Computed values

PET-MAD gives LaPO4 (space group P6222) (temperature: 1200) a mean linear thermal expansion from 300 K to 1200 K in dynamics under a universal potential of 5.6 10⁻⁶/K and a largest less least expansion among the cell's axes, from 300 K to 1200 K, in dynamics under a universal potential of 12.0 10⁻⁶/K.

In experiments on CsTaN2 (Fd-3m), the band gap is 2.2 eV (powder, diffuse reflectance). r2SCANh predicts that CsTaN$_{2}$ (space group I$\bar{4}$2d) has a calculated least direct gap of 3.27 eV, a density of 6.70 g/cm³ and an energy above competing phases of -248 meV/atom.

r2SCAN+U gives LiMnCl$_{3}$ (space group C2/m) a magnetic moment of 0.00 μB per atom.

HSE06 predicts that RaLaCuSe$_{3}$ (space group Cmcm) has a calculated band gap of 2.07 eV.

r2SCAN+rVV10 gives NbVO$_{4}$ (space group P2$_{1}$2$_{1}$2$_{1}$) a density of 5.07 g/cm³, an energy above competing phases of 40 meV/atom and a cohesive energy of 6.67 eV/atom.

PBE predicts that La$_{2}$Co$_{3}$ (space group P$\bar{3}$m1) has a formation energy of -0.04 eV per atom.

r2SCAN+rVV10 predicts that Tl$_{2}$HgSe$_{4}$ (space group I$\bar{4}$2d) has a magnetic moment of 0.00 μB per atom.

PBE predicts that Ta$_{3}$CoB$_{6}$ (space group Amm2) has a density of 11.69 g/cm³, an energy above competing phases of 33 meV/atom, a cohesive energy of 7.32 eV/atom and a states at Fermi level of 0.23 per eV per atom.

AFQMC on cohesion (against r2SCAN+rVV10) gives cristobalite-like GeSe2 (space group I-42d) a correction by AFQMC to the cohesive energy of -0.07 eV per atom.

r2SCAN predicts that EuIrGe$_{3}$ (space group I4mm) has a volume of 19.7 Å³ per atom.

r2SCAN+U+rVV10 predicts that FePO$_{4}$·H$_{2}$O (space group C2/c) has a volume of 9.6 Å³ per atom.

HSE06 predicts that VBO$_{4}$ (space group I$\bar{4}$) has a calculated band gap of 4.55 eV.

HSE06 gives NaLiMgSi (space group F$\bar{4}$3m) a calculated band gap of 0.41 eV.

r2SCAN+D4 gives LiOH·2H2O (space group P1) a magnetic moment of 0.00 μB per atom.

r2SCAN predicts that PbMg(CO$_{3}$)$_{2}$ (space group R$\bar{3}$c) has a volume of 11.7 Å³ per atom.

r2SCAN+rVV10 predicts that ThMnCN (space group Pnma) has a volume of 13.2 Å³ per atom.

r2SCAN gives BiCdF6 (space group R-3) a density of 5.13 g/cm³, an energy above competing phases of 55 meV/atom, a cohesive energy of 3.34 eV/atom and a states at Fermi level of 0.32 per eV per atom.

r2SCAN predicts that Mn$_{2}$FeH$_{6}$ (space group Fm$\bar{3}$m) has a largest atomic moment of 3.96 μB, a magnetisation of 0.00 T and a lead of parallel spins over the best other order of -181 meV per magnetic atom.

r2SCAN+U predicts that Tl2ScMoF6 (space group Fm-3m) has a volume of 18.2 Å³ per atom.

PBE gives La$_{3}$B$_{12}$O$_{2}$ (space group I4/mmm) a formation energy of -0.97 eV per atom.

r2SCAN+U+rVV10 predicts that CsMnTiBr6 (space group P312) has a volume of 36.2 Å³ per atom.

r2SCAN gives CsAgBr$_{3}$ (space group I4/mmm) a density of 4.92 g/cm³, an energy above competing phases of -31 meV/atom, a cohesive energy of 2.61 eV/atom and a states at Fermi level of 0.18 per eV per atom.

r2SCAN predicts that LaIrBeH (space group P4/nmm) has a volume of 15.6 Å³ per atom.

r2SCAN predicts that O7 Ru1 Sn1 Sr3 (space group I4mm, tetragonal) has a calculated band gap of 0.00 eV.